r2SCAN+rVV10 gives InAl4GaN6 (P3m1, No. 156) a volume of 11 Å³ per atom. DFT-PBEsol gives MgO (Fm-3m, No. 225) (under biaxial strain of +2% in the (001) plane) a volume of 10 Å³ per atom. Experiment gives unstrained MgO (Fm-3m) a volume of 9.33 Å³/atom (diffraction). SevenNet-l3i5 (machine-learned potential) gives BaRhAgAs2 (I-4m2) (+3% biaxial strain in the (001) plane) a volume of 22 Å³ per atom. DFT-PBE gives Pb3SeTe2 (P-3m1) (at 2 GPa) a volume of 32 Å³ per atom.